Computed values

crystal & symmetry & case & functional & remark & result & expt. \\
\hline
Mo2RhPt & Pmm2 & (100) plane strained biaxially by -0.8% & RPBE & - & DOS within ~0.2 eV of EF 0.836 states/eV per atom & - \\
rock-salt ZrN & - & - & optB88-vdW & - & DOS within ~0.2 eV of EF 0.345 states/eV per atom; average vF 9.908 10⁵ m/s; direction-averaged ωp 8.657 eV; ⟨ρλ⟩ (orientational average) 6.720 10⁻¹⁶ Ω m² & ZrN (Fm-3m): plasma energy 8.08 eV (film, Drude-Lorentz fit to a published dielectric function) \\
ZrGeSi & F222 & in the unit cell of TiGeSi & r2SCAN meta-GGA & - & DOS within ~0.2 eV of EF 0.280 states/eV per atom & - \\
Cd2Ta3 & P4/mbm & - & DFT-LDA & - & DOS within ~0.2 eV of EF 0.830 states/eV per atom & - \\
TaAsI & P3m1 & - & r2SCAN meta-GGA & - & DOS within ~0.2 eV of EF 0.653 states/eV per atom; average vF 4.218 10⁵ m/s & - \\
BaSrPd4As4 & C2/m & - & DFT (PBEsol) & - & DOS within ~0.2 eV of EF 0.442 states/eV per atom & - \\
Cd4SSe3 & Pmm2 & - & optB88-vdW & doubtful & DOS within ~0.2 eV of EF 0.041 states/eV per atom & - \\
In2GaSeS3 & P3m1 & +4.5% uniaxial deformation along [11-20], cell otherwise fixed & DFT-LDA & - & DOS within ~0.2 eV of EF 0.401 states/eV per atom & - \\
Si7C & Cm & - & vdW-DF2 & - & DOS within ~0.2 eV of EF 0.079 states/eV per atom & - \\
Zr4WC5 & R-3m & +1% biaxial strain in the (0001) plane & LAK & - & DOS within ~0.2 eV of EF 0.203 states/eV per atom & - \\
CuNi7 & Fm-3m & - & DFT (PBEsol) & - & DOS within ~0.2 eV of EF 1.379 states/eV per atom; spin polarization ratio near the Fermi energy -73.40 %; modulus of rigidity (Hill average) 97.99 GPa; E_VRH 256.1 GPa; elastic stiffness constant C11 295.4 GPa; elastic stiffness constant C12 183.9 GPa & - \\
CoPtNi & P3m1 & - & DFT (PBEsol) & - & DOS within ~0.2 eV of EF 1.158 states/eV per atom; average vF 3.314 10⁵ m/s; spin polarization ratio near the Fermi energy -70.02 %; largest single-site spin moment (m_max) 1.800 μB & - \\
Ti2MnIr & P4/mmm & in the unit cell of Ti2MnCo & DFT-LDA & - & DOS within ~0.2 eV of EF 0.235 states/eV per atom & - \\
Ti2NbN3 & Immm & (100) plane strained biaxially by +2% & DFT (PBEsol) & - & DOS within ~0.2 eV of EF 0.447 states/eV per atom & - \\
Fe5Co3Pt2 & P4/mmm & -2% biaxial strain in the (001) plane & DFT-LDA & - & DOS within ~0.2 eV of EF 0.943 states/eV per atom; spin polarization ratio near the Fermi energy -45.11 %; largest single-site spin moment (m_max) 2.690 μB & - \\
La2FeAlO6 & P4/mmm & at a pressure of 10 GPa & DFT (PBE) & - & DOS within ~0.2 eV of EF 0.248 states/eV per atom; spin polarization ratio near the Fermi energy -57.63 % & - \\
theta-TaN & - & under uniaxial strain of +1.6% in the [1-100] direction & revPBE & - & DOS within ~0.2 eV of EF 0.030 states/eV per atom; E_strain 4.616 meV atom⁻¹; uniaxial stress σ (positive in tension) 8.554 GPa & - \\
β-MoB2 & R-3m & - & DFT-LDA & - & DOS within ~0.2 eV of EF 0.309 states/eV per atom & - \\
CuAl3 & C2/m & under uniaxial strain of +1.2% in the [100] direction & DFT (PBE) & - & DOS within ~0.2 eV of EF 0.353 states/eV per atom & - \\
ScRuAl2O6 & R3 & - & DFT (PBE) & - & DOS within ~0.2 eV of EF 0.566 states/eV per atom; spin polarization ratio near the Fermi energy -99.83 %; largest single-site spin moment (m_max) 0.799 μB & - \\
Ga2NAs & R3m & - & DFT (PBE) & - & DOS within ~0.2 eV of EF 0.135 states/eV per atom & - \\
Mn2OSe & I-4m2 & - & r2SCAN meta-GGA & not the ground state & DOS within ~0.2 eV of EF 0.421 states/eV per atom; average vF 2.188 10⁵ m/s; spin polarization ratio near the Fermi energy -31.34 %; largest single-site spin moment (m_max) 3.256 μB & - \\
Sc & R-3m & (0001) plane strained biaxially by +1% & r2SCAN meta-GGA & - & DOS within ~0.2 eV of EF 1.793 states/eV per atom; average vF 2.261 10⁵ m/s & - \\
BaCaNb2O6 & P4/mmm & under uniaxial strain of +2.25% in the [100] direction & AM05 & - & DOS within ~0.2 eV of EF 0.240 states/eV per atom & - \\